TiIrO3 (R3c) / revPBE / net moment 0.2 μB/atom
Fe$_{3}$Ni$_{2}$ (R$\bar{3}$m, #166), (0001) surface, slab thickness = 12.1 Å / DFT-r2SCAN / net moment 2.0 μB/atom
CoAgAl$_{2}$ (P4/mmm, #123), (110) surface, slab thickness = 6.0 Å / DFT-PBEsol / net moment 0.1 μB/atom
CoPd$_{2}$Ni (Pmm2, #25), (110) surface, slab thickness = 4.3 Å / DFT-PBEsol / net moment 0.8 μB/atom
HfVO$_{4}$ (Cmmm, #65), (100) surface, slab thickness = 13.1 Å / DFT (LDA) / net moment 0.2 μB/atom
MnOF (Pnma) / DFT (LDA) / net moment 1.3 μB/atom
CoNiCu (P3m1, #156), (11$\bar{2}$0) surface, slab thickness = 6.2 Å / DFT-PBEsol / net moment 0.8 μB/atom
FeF$_{2}$ (P4$_{2}$/mnm, #136), (001) surface, slab thickness = 5.6 Å / DFT-PBEsol (remark: not the ground state) / net moment 1.3 μB/atom
FeCoPd$_{2}$ (Pmmm, #47), (110) surface, slab thickness = 4.4 Å / DFT-r2SCAN / net moment 1.5 μB/atom
L10 PdNi, (110) surface, slab thickness = 11.3 Å / RPBE / net moment 0.6 μB/atom
BiCrO$_{3}$ (R32, #155) / AM05+U / net moment 0.6 μB/atom; vs expt.: BiCrO3 (C2/c): saturation moment per atom 0.01 μB (in a saturating field, approximate weak net moment of antiferromagnet, below 120 K)
MoGeO$_{4}$ (Cmmm, #65), (010) surface, slab thickness = 13.4 Å / AM05 (remark: not the ground state) / net moment 0.2 μB/atom
MnPdNiAl (P4mm) / DFT-PBEsol / net moment 1.1 μB/atom
FeSn$_{2}$ (I4/mcm, #140) / DFT (LDA) (remark: not the ground state) / net moment 0.4 μB/atom
Ti$_{3}$GaO$_{6}$ (R3, #146) / DFT-PBEsol / net moment 0.1 μB/atom
PtNi$_{2}$ (Immm, #71) / DFT-PBE / net moment 0.6 μB/atom
AgCrTe$_{2}$ (P$\bar{3}$m1, #164), (11$\bar{2}$0) surface, slab thickness = 8.3 Å / DFT-HSE06 / net moment 0.8 μB/atom
ordered CrBr$_{1.5}$Cl$_{1.5}$, 2D slab / revPBE / net moment 0.8 μB/atom
CrFeTe$_{2}$ (P$\bar{3}$m1, #164) / DFT (LDA) / net moment 1.0 μB/atom
L10 NiPt (P4/mmm, #123) / DFT (LDA) / net moment 0.3 μB/atom; vs expt.: Ni0.5Pt0.5 (alloy, Fm-3m): saturation moment per atom 0.22 μB (average moment per atom)
Co$_{5}$ZnO$_{8}$ (F$\bar{4}$3m, #216) / PBE+U / net moment 1.2 μB/atom
CoFe, slab cut parallel to the (010) plane, slab thickness ca. 10 Å, Miller indices {110} in the underlying cubic lattice, Ru substitution at the outermost Fe positions / DFT-PBEsol / net moment 1.8 μB/atom
VNbO$_{4}$ (Pmma, #51) / DFT (LDA) / net moment 0.3 μB/atom
RhCo (P$\bar{6}$m2, #187), (11$\bar{2}$0) surface, slab thickness = 6.6 Å / DFT-PBEsol / net moment 1.4 μB/atom
Re3Ni, (0001) film, about 9 Å thick, with Co for the outermost Ni / DFT-PBE / net moment 0.1 μB/atom
Co$_{4}$Pd$_{3}$, slab cut parallel to the (100) plane, slab thickness ca. 10 Å, Miller indices {211} in the underlying cubic lattice, Ni substitution at the outermost Pd positions / DFT (LDA) / net moment 1.2 μB/atom
VFePd$_{3}$Ni$_{3}$ (P$\bar{4}$m2, #115) / PW91 / net moment 0.6 μB/atom
EuGe$_{2}$ (P6/mmm, #191), (11$\bar{2}$0) surface, slab thickness = 11.0 Å / DFT-PBE / net moment 2.3 μB/atom
CoF2 (P42/mnm), (100) surface, 6.9 Å film / DFT-PBEsol / net moment 1.0 μB/atom
MoCoSi (F-43m), (110) surface, 3.9 Å film / DFT-PBE / net moment 0.1 μB/atom
Ni$_{3}$Fe, slab cut parallel to the (111) plane, ~10 Å thick / LDA (VWN) / net moment 1.2 μB/atom
Fe$_{4}$Ni (C2/m, #12), (100) surface, slab thickness = 5.7 Å / DFT-PBEsol / net moment 2.3 μB/atom